DFT results

* Au2BaSiO3Se (P1, triclinic): r2SCAN+D3(BJ)-ATM theoretical smallest direct gap 1.684 eV
* BiMg3I3 (Pm, monoclinic): HSE06 theoretical smallest direct gap 1.639 eV, hole mass (harmonic mean over directions) 0.334 m_e
* BeZn2O3 (Imm2): AM05 theoretical smallest direct gap 1.818 eV
* Mg2Cd2S3Se (Pmm2, orthorhombic): evGW0@r2SCAN theoretical smallest direct gap 3.300 eV
* SrLi2GeS2Se2 (C2), +2% biaxial strain in the (001) plane, other dimensions held: HSE06 theoretical smallest direct gap 2.635 eV
* Al2GaB2As5 (R3m, rhombohedral): CAM-B3LYP theoretical smallest direct gap 3.645 eV
* CaMg2BN3 (P63/mmc, hexagonal), -1.5% biaxial strain in the (0001) plane, other dimensions held: HSE06 theoretical smallest direct gap 2.047 eV, energy relative to the unstrained cell 4.169 meV/atom, mean in-plane stress, positive in tension -3.227 GPa
* HgZnBe2S4 (P-42m, tetragonal): HSE06 theoretical smallest direct gap 2.966 eV
* Mg2BaN2 (P-3m1, trigonal), at 9 GPa: PBEsol theoretical smallest direct gap 1.178 eV
* Zn3Mg3Te5Se (Cm, monoclinic): r2SCAN+rVV10 theoretical smallest direct gap 1.559 eV
* ZnN6 (C2, monoclinic), +2% uniaxial strain along [100]: HSE06 theoretical smallest direct gap 4.963 eV
* rhombohedral double perovskite TaBiBa2O6, at 5 GPa: revTPSS theoretical smallest direct gap 2.465 eV [experiment: TaBiBa2O6 (R-3): band gap = 3.2 eV (film, 40 nm, optical absorption)]
* chalcopyrite GaAgSe2, +0.8% uniaxial strain along [110]: PBEsol theoretical smallest direct gap 0.226 eV [experiment: unstrained GaAgSe2 (I-42d): band gap = 1.76 eV (single crystal, 295 K, optical absorption edge)]
* BaMg2O3 (Immm): DD-r2SCANH theoretical smallest direct gap 6.123 eV
* Al3PAsSb (P3m1), +1.6% biaxial strain in the (11-20) plane: B3PW91 theoretical smallest direct gap 1.548 eV
* LiTiRhGe (F-43m), on the lattice of LiHfRhGe: r2SCAN theoretical smallest direct gap 1.678 eV
* Ga3PAsSb (C2221, orthorhombic), on the lattice of Al3PAsSb: HSE06 theoretical smallest direct gap 1.285 eV
* Sr4Br3Cl5 (Pm, monoclinic), +3.6% shear strain between [100] and [010]: HSE06 theoretical smallest direct gap 6.173 eV
* Co2NbTaSi2 (P-4m2, tetragonal), -0.75% biaxial strain in the (001) plane: DD-r2SCANH+SOC (remark: doubtful: the step to a band edge, which was taken from another method's bands, may not hold here) theoretical smallest direct gap 1.794 eV
* PdSe2Br6 (P-1, triclinic), at 3 GPa: r2SCAN+D3(BJ) theoretical smallest direct gap 1.249 eV
* Mg4RbSb3 (P4/mmm, tetragonal), at 2 GPa: LC-ωPBE+SOC theoretical smallest direct gap 5.089 eV
* F (R-3m, rhombohedral), at 1.5 GPa: HSE06+D3 theoretical smallest direct gap 5.819 eV
* BaGeF6 (Fm-3m): HSE06 theoretical smallest direct gap 8.672 eV
* SrLiAs (P4/nmm, tetragonal): HSE06 theoretical smallest direct gap 1.477 eV